diiron arsenide (Fe<sub>2</sub>As) [P4/nmm]
functional: rev-vdW-DF2
remark: in its own antiferromagnetic order
net magnetic moment μ: 0.00 Bohr magnetons per atom

α-alumina
functional: revPBE+D3
speed of sound for longitudinal waves: 10.6 km/s
shear wave velocity: 6.26 km/s
Debye temperature: 1007 K
experiment: longitudinal speed of sound = 11.15 km/s (α, acoustic velocity for backward Brillouin scattering), transverse speed of sound = 6.35 km/s (α-corundum structure, polycrystal, bulk density 3.987 g/cm3), Debye temperature = 1035 K (calorimetric, low-temperature heat capacity)